Simulation summary

Q: What does DFT (r2SCAN) give for MgAu2Ga [P63/mmc]?
A: The formation energy per atom is -0.44 eV/atom.

Q: What does r2SCAN+D4 give for SeBr4 [I4/mmm]?
A: The magnetic moment is 0.00 μB per atom.

Q: What does DFT (r2SCAN) give for GdCo2B6 [Immm]?
A: The magnetic moment is 0.00 μB per atom.

Q: What does r2SCAN+rVV10 give for BaIBr2 [C2/m]?
A: The magnetic moment is 0.00 μB per atom.

Q: What does r2SCAN+rVV10, from the Fermi surface give for Sr3GaGeN2 [P21/m]?
A: The mean plasma frequency is 3.20 eV.

Q: What does r2SCAN+D4 give for WS4 [C2]?
A: The m_h* along the lightest direction is 1.10 m_e, the m_h* along the heaviest direction is 23.84 m_e, the splitting between the top two valence bands at the VBM is 0.34 eV and the mean conduction-band effective mass parallel to the layers is 0.31 m_e.

Q: What does isotropic Eliashberg theory in PBEsol give for ZrCd2Pb [P4/mmm]?
A: The T_c (isotropic Migdal–Eliashberg) is 0.2 K.

Q: What does r2SCAN with the coupling to phonons give for YZrN2 [I41/amd]?
A: The linear specific heat coefficient at the r2SCAN level is 3.87 mJ/(mol K²).

Q: What does r2SCAN+rVV10 give for Ba2SnI6 [P-3]?
A: The formation energy per atom is -1.56 eV/atom.

Task: estimate the DFT (r2SCAN) result for LiBiMgO4 [Imma].
Answer: computed bandgap energy 1.76 eV

Task: estimate the vdW-DF3-opt2 result for Pb2TeI2 [P-3m1].
Answer: crystal density 6.76 g/cm^3 and energy relative to the most stable decomposition products 6 meV/atom

Task: estimate the r2SCAN, of the electrons alone result for Ga2S3 [Imm2].
Answer: Δn 0.047 and refractive index n 2.363
In experiments on Ga2S3 (β, monoclinic, Cc), the size of the birefringence is 0.0239 (single crystal).

Task: estimate the DFT-PBE result for ThRu3Si2 [P6/mmm] (wavelength: 633, thickness: 10).
Answer: minimum plasma frequency over polarization directions 2.74 eV, reflectance at 633 nm 57 %, localised surface plasmon Q factor (−ε_1/ε_2) for 633 nm light 0.00, lightness in CIE L*a*b* colour space 76, a* 6 and b* (yellowness/blueness) 0.00

Task: estimate the hybrid DFT (HSE06) result for delta-GaSe [P63mc].
Answer: computed smallest direct band-gap energy E_g,dir 1.87 eV
As measured, GaSe (P63mc) has a band gap of 3.5 eV (film, 1 layer, 77 K, scanning tunnelling spectroscopy).

Q: What does DFT (r2SCAN) give for wolframite-type ScTaO4 [P2/c]?
A: The clamped-ion dielectric permittivity ε(∞) is 4.67.

Q: What does DFT (r2SCAN) give for ordered Rb0.5Li0.5Cl [Cmcm]?
A: The magnetic moment is 0.00 μB per atom.

Q: What does the Bethe-Salpeter equation (on r2SCAN's bands) give for GeWO4 [Pmmn]?
A: The lowest singlet exciton binding energy from the Bethe–Salpeter equation is 0.788 eV, the splitting between the lowest singlet and the lowest bright exciton is 8 meV, the total oscillator strength of the first bright excitonic transition is 2.55 per nm³, the lowest bright exciton oscillator strength for optimally polarised light is 7.6 per nm³ and the singlet–triplet energy gap ΔE_ST is 422.0 meV.

Task: estimate the DFT (r2SCAN) result for La2Al2Br [P63/mmc].
Answer: ρ(300 K) for 8 nm × 8 nm wire from r2SCAN 42.8 μΩ-cm

Q: What does DFT (r2SCAN) give for Ti2BeAlB [Immm]?
A: The volume is 12.2 Å^3/atom.

Task: estimate the DFT (r2SCAN) result for RbIr4Si3 [P4/mmm].
Answer: crystal density 10.03 g/cm^3, energy relative to the most stable decomposition products 106 meV/atom, E_coh 5.91 eV/atom and total density of states (TDOS) at E_F 0.22 per eV per atom

Task: estimate the r2SCAN+rVV10 result for YTeBr [Pmmn].
Answer: magnetic moment 0.00 μB per atom

Task: estimate the DFT (r2SCAN) result for BiThTe [P4/nmm].
Answer: phonon-limited resistivity along the most conductive direction at 300 K 15.91 μΩ-cm, resistivity anisotropy ρ_max/ρ_min 16.57, r2SCAN electron-phonon resistivity at 77 K in the Ziman approximation 5.01 μΩ-cm, temperature coefficient of the phonon-limited resistivity at 300 K in r2SCAN 0.34 % per K, Drude mean free time of electrons at 300 K from the r2SCAN functional 11.8 fs and unscreened plasma frequency ω_p from the r²SCAN functional 4.24 eV

Task: estimate the r2SCAN+rVV10 result for YSbO2I2 [Cm].
Answer: magnetic moment 0.00 μB per atom

Task: estimate the r2SCAN+U result for Bi2NiFeO6 [R3].
Answer: crystal density 8.44 g/cm^3 and energy relative to the most stable decomposition products 51 meV/atom